Bi2RuFeO6 (space group R3), +1.6% uniaxial strain along [0001], other dimensions held
functional: PBE
largest on-site spin moment: 3.685 Bohr magnetons
longitudinal stress in uniaxial tension (+) or compression (−): 1.552 GPa

PbSi5C6 (space group P3m1)
functional: PBE
remark: doubtful: the gap is so narrow that the bands may be inverted
electron effective mass: 0.45 m₀

MoNbSe4, 2D sheet, +2.25% biaxial strain in its plane
functional: r2SCAN
N(E) within ~0.2 eV of EF: 0.515 states/eV per atom

ZnMgO2 (space group Ima2)
functional: LDA
formation energy per atom: -2.33 eV/atom

NbScN2Br2, 2D sheet
functional: TPSS
remark: doubtful
EA: 6.07 eV

TiSi2-type titanium digermanide
functional: PBEsol
a-axis lattice constant: 5.002 Å
unit-cell parameter b: 8.524 Å
c lattice constant: 8.727 Å
calculated density: 6.894 g/cm3
average nearest-neighbor distance ⟨dNN⟩: 2.607 Å
measured: a = 8.611, b = 5.031, c = 8.789 Å (powder XRD, on the paper's own axes), density = 6.69 g/cm³ (TiSi2 type, X-ray)

MnCrSb2 (space group Pnnm)
functional: SevenNet-l3i5 (machine-learned potential)
B0: 70 GPa

PbTiBa2O6 (space group Amm2)
functional: r2SCAN
computed band gap: 0.94 eV

GaScAu2O4 (space group P-3m1)
functional: PBE
formation energy per atom: -1.65 eV/atom

In2CuCo (space group P-6m2), at 3 GPa
functional: PET-OMat-S (machine-learned potential)
atomic volume: 16.6 Å3/atom

Pd3Co3Fe2 (space group P-4m2)
functional: EAM (force field)
modulus of rigidity (Hill average): 54.04 GPa
E_Hill: 147.2 GPa
elastic stiffness constant C11: 212.2 GPa
elastic stiffness constant C12: 162.7 GPa
elastic stiffness constant C13: 157.9 GPa
elastic stiffness constant C33: 215.8 GPa

D03 Fe3Ga (space group Fm-3m), spins alternating (110) planes
functional: vdW-DF-cx
N(E) within ~0.4 eV of EF: 1.126 states/eV per atom
largest on-site spin moment: 2.151 Bohr magnetons
measured: Fe3Ga (Fm-3m): ordered moment = 1.7 μB (for Fe)

In3Al5Sb8 (space group Cm)
functional: PBEsol
computed smallest direct gap: 0.695 eV

tin(II) oxide (space group Pmn21)
functional: r2SCAN
remark: doubtful: it includes the strain energy of another functional's geometry
energy relative to the Cmc21 phase: -60.03 meV/atom

CdZnGa4O8 (space group F-43m)
functional: PBEsol
electron effective mass: 0.21 m₀

Sn3SiO8 (space group Cmmm), +3% biaxial strain in the (100) plane, other dimensions held
functional: GLLB-SC
reciprocal of the direction-averaged inverse hole effective mass: 1.776 m₀

TaZrSiGe (space group Pmm2)
functional: LAK
N(E) within ~0.2 eV of EF: 0.399 states/eV per atom

alpha-PbO2-type SnO2 (space group Pbcn), +1% biaxial strain in the (010) plane
functional: PBEsol
wavenumber of the lowest-lying optical phonon at the Brillouin zone centre (negative if imaginary): 133.6 1/cm

AlGaIn2O6 (space group Cm), -1% biaxial strain in the (001) plane
functional: HSE06@PBE
computed band gap: 3.38 eV

ReW2NbTe8 (space group Pmm2)
functional: rev-vdW-DF2
atomic volume: 25.9 Å3/atom

AgNi (space group R-3m), at 1.5 GPa
functional: PBEsol
remark: doubtful
N(E) within ~0.2 eV of EF: 0.977 states/eV per atom
spin polarization around the Fermi energy: -49.10 %

orthorhombic chromium(III) vanadate (space group Cmcm)
functional: rSCAN
largest on-site spin moment: 2.815 Bohr magnetons
measured: ordered moment = 2.1 μB (for Cr, 4.2 K)

GeSn3O8 (space group P3)
functional: MACE-MPA-0 (machine-learned potential)
atomic volume: 23.2 Å3/atom

Mg3HgS3Se (space group P3m1)
functional: PBE
electron effective mass: 0.15 m₀

ScBaO2I (space group Cmcm)
functional: r²SCAN+D3(BJ)
atomic volume: 24.0 Å3/atom

H2SeO3 (space group P1), at 6 GPa
functional: PBEsol+D3(BJ)
electron effective mass: 0.79 m₀

GaInCu2O4 (space group P-3m1)
functional: WC
remark: doubtful
reciprocal of the direction-averaged inverse hole effective mass: 3.064 m₀

CoPtFe6 (space group P4/mmm), +3% biaxial strain in the (110) plane, other dimensions held
functional: MS2
net magnetization: 2.37 μB per atom

PtSn2S3Se3 (space group Cm), +0.8% biaxial strain in the (001) plane
functional: rVV10
atomic volume: 23.8 Å3/atom

PSN (space group P4/mmm), on the lattice of Ba2ScNbO6
functional: r²SCAN+rVV10
remark: doubtful
electron effective mass: 0.46 m₀

PbBaPI (space group Pmm2)
functional: PBEsol
wavenumber of the lowest-lying optical phonon at the Brillouin zone centre (negative if imaginary): -35.11 1/cm

delafossite copper indium oxide (space group R-3m), +2.25% biaxial strain in the (11-20) plane, other dimensions held
functional: HSEsol
computed smallest direct gap: 2.251 eV